DFT results

## Mn2RuGa (P4/mmm, tetragonal), at 4 GPa
DFT (PBEsol) results
volume: 13 Å³ per atom

## Fe4CoGa5 (P4/mmm, tetragonal)
SevenNet-l3i5 (machine-learned potential) results
volume: 12 Å³ per atom

## La4Ti3O12 (R-3), -1% biaxial strain in the (11-20) plane
r2SCAN meta-GGA results
volume: 12 Å³ per atom
experiment: unstrained La4Ti3O12 (R-3): volume = 12.33 Å³/atom (diffraction)

## CSi3 (Pmmn)
r2SCAN meta-GGA results
volume: 15 Å³ per atom

## NbWSe2Te2 (P3m1, trigonal), +0.5% biaxial strain in the (0001) plane
r2SCAN+rVV10 results
volume: 24 Å³ per atom

## Zr2Ni3 (Cmce, orthorhombic)
DFT (PBEsol) results
volume: 15 Å³ per atom

## In6Al3GaP10 (Pm), -4.5% biaxial strain in the (100) plane
MACE-MPA-0 (machine-learned potential) results
volume: 23 Å³ per atom

## Ti2FePdSb2 (I-42d, tetragonal)
PET-OMAD-S (machine-learned potential) results
volume: 18 Å³ per atom

## YAgSe2 (P-42_1m, tetragonal)
r2SCAN meta-GGA results
volume: 25 Å³ per atom

## In5GaSb6 (P3m1, trigonal), at 2 GPa
PET-OMAD-S+D3(BJ) (machine-learned potential) results
volume: 31 Å³ per atom

## CoGe (P6_3/mmc, hexagonal), started as wurtzite
PET-OMat-S (machine-learned potential) results
volume: 17 Å³ per atom

## Nb3Ru (Pm-3n), -1% uniaxial strain along [111]
DFT (PBEsol) results
volume: 17 Å³ per atom

## SrAl2P2 (P6_3/mmc, hexagonal)
r2SCAN meta-GGA results
volume: 23 Å³ per atom

## BaBi2HfO6 (R3)
PET-MAD-S 1.6 (machine-learned potential) results
volume: 16 Å³ per atom

## HgInAs (C2/m), +1.2% uniaxial strain along [001]
MACE-MPA-0 (machine-learned potential) results
volume: 26 Å³ per atom

## Cu2SiSeS2 (Cc)
r2SCAN meta-GGA results
volume: 18 Å³ per atom

## HgGeBi2 (I-42d, tetragonal)
DFT (PBEsol) results
volume: 34 Å³ per atom

## Mg3Sc2Co2 (C2/m, monoclinic)
DFT (PBEsol) results
volume: 18 Å³ per atom

## CuCd2GaS4 (I-42m), -1.5% uniaxial strain along [001]
r2SCAN meta-GGA results
volume: 22 Å³ per atom

## Zn7S5SeTe (R3m)
DFT (PBEsol) results
volume: 17 Å³ per atom

## WNi7 (P-6m2), +3% uniaxial strain along [1-100]
SOGGA11 results
volume: 12 Å³ per atom

## Mn5AlSi4 (P4/mmm, tetragonal)
DFT (PBEsol) results
remark: doubtful: it relaxed to a cell whose proportions differ from the given one's by over 8%
volume: 11 Å³ per atom

## Ta4W5 (C2/m, monoclinic)
DFT (PBEsol) results
volume: 16 Å³ per atom

## K2FeSe2 (Ibam, orthorhombic)
HSE06 hybrid DFT results
volume: 29 Å³ per atom

## SrSn2Te3 (P-3m1)
rVV10+SOC results
volume: 35 Å³ per atom

## CF4 (Cmc2_1, orthorhombic), at 2 GPa
PBEsol+D3 results
volume: 11 Å³ per atom
experiment: CF4 (C2/c) at ambient pressure: volume = 13.28 Å³/atom (diffraction)

## Sr2Rh4NiSb3 (P-4m2)
DFT (PBEsol) results
volume: 20 Å³ per atom

## FeIrAs (P-62m)
DFT (PBEsol) results
volume: 14 Å³ per atom

## Y3Co2Zn4 (P-6, hexagonal)
r2SCAN meta-GGA results
volume: 18 Å³ per atom

## K2TaBr6 (Fm-3m, cubic), +2.4% uniaxial strain along [110]
HSE06 hybrid DFT results
remark: doubtful: the cells may be in different spin or electronic states, so their differences needn't come from the stated change
volume: 33 Å³ per atom

## Ga2AlP3 (Cm, monoclinic), at 4 GPa
CHGNet 0.3.0 (machine-learned potential) results
volume: 20 Å³ per atom

## Sc3Sb2Te (P6_3/mmc, hexagonal), +1% uniaxial strain along [1-100]
MACE-MPA-0 (machine-learned potential) results
volume: 26 Å³ per atom